Computed values

When a (001) film of HfO2 (about 8 Å thick, with S for the outermost O) is calculated with HSE, the calculated smallest direct gap is 3.137 eV.
When a 2D sheet of rhombohedral ordered MoSe1.75S0.25 in #160 (2L) is calculated with PBE+D3(BJ), the calculated smallest direct gap is 1.389 eV.
We ran HSE03 on rhombohedral ordered AlTe0.5Se0.5 in #160 and found that its calculated smallest direct gap is 1.849 eV.
When orthorhombic Ga2AlAs2Sb(010) surface in #44 (film 8.3 angstroms in thickness) is calculated with HSEsol, the calculated smallest direct gap is 1.646 eV.
We ran HSE06@PBE on wurtzite CdSe(10-10) surface in #186 (film 11.2 angstroms in thickness) and found that its calculated smallest direct gap is 1.935 eV. Experimentally, bulk CdSe (hexagonal, P63mc) has a band gap of 1.7 eV.
When tetragonal Li2LuCl5(100) surface in #87 (film 12.1 angstroms in thickness) is calculated with LDA, the calculated smallest direct gap is 3.270 eV.
When rhombohedral ordered Mg0.5Hg0.5Te(11-20) surface in #160 (film 6.9 angstroms in thickness) is calculated with HSE06@PBE, the calculated smallest direct gap is 1.974 eV.
When rhombohedral B2NP(11-20) surface in #160 (film 7.2 angstroms in thickness) is calculated with PW91, the calculated smallest direct gap is 0.902 eV.
When orthorhombic In3AsSb2(010) surface in #44 (film 13.5 angstroms in thickness) is calculated with GGA-PBEsol, the calculated smallest direct gap is 0.329 eV.
When a 2D sheet of trigonal PtS2 in #164 (3L) is calculated with HSE, the calculated smallest direct gap is 1.779 eV.
When orthorhombic Si2N2O(110) surface in #36 (film 14.0 angstroms in thickness) is calculated with PBE+D3(BJ), the calculated smallest direct gap is 3.851 eV.
We ran LDA on monoclinic Bi3SbS2Te4(010) surface in #8 (film 4.2 angstroms in thickness) and found that its calculated smallest direct gap is 1.095 eV.
We ran HSE06@PBE on a 2D sheet of monoclinic WMo3SSe7 in #8 (2L) and found that its calculated smallest direct gap is 1.936 eV.
We ran HSE on rhombohedral ordered Hg0.5Zn0.5Se(11-20) surface in #160 (film 4.1 angstroms in thickness) and found that its calculated smallest direct gap is 2.537 eV.
We ran HSE06@PBE on trigonal CsInI2 in #164 and found that its calculated smallest direct gap is 3.204 eV.
When monoclinic ordered Mg0.5Zn0.5O in #12 is calculated with r²SCAN, the calculated smallest direct gap is 3.158 eV. In the lab, Mg0.5Zn0.5O (alloy, P63mc) shows a band gap of 4.5 eV (film).
When trigonal ordered In0.5Ga0.5N(11-20) surface in #156 (film 5.0 angstroms in thickness) is calculated with GGA-PBEsol, the calculated smallest direct gap is 0.635 eV. Experiment gives In0.5Ga0.5N (alloy, wurtzite, P63mc) a band gap of 1.75 eV (film, 295 K, optical absorption).
When a 2D sheet of Si4H (outermost H replaced by Cl) is calculated with r²SCAN, the calculated smallest direct gap is 1.928 eV.
When trigonal B3BiAsSb in #156 is calculated with GGA-PBEsol, the calculated smallest direct gap is 0.542 eV.
We ran PBE0@PBE on trigonal LaYO3(11-20) surface in #156 (film 5.7 angstroms in thickness) and found that its calculated smallest direct gap is 4.723 eV.
We ran rSCAN on rhombohedral ordered Ga0.4Al0.6As in #160 and found that its calculated smallest direct gap is 1.288 eV.
When the (100) surface of Tl2ZnGeSe4 in I-42m (4.0 Å film) is calculated with HSE06@PBE, the calculated smallest direct gap is 1.450 eV.
We ran HSE on the (11-20) surface of Li5NCl2 in R-3m (9.0 Å film) and found that its calculated smallest direct gap is 2.546 eV.
When monoclinic Pb3Sn2S5(010) surface in #12 (film 11.7 angstroms in thickness) is calculated with r²SCAN, the calculated smallest direct gap is 1.576 eV.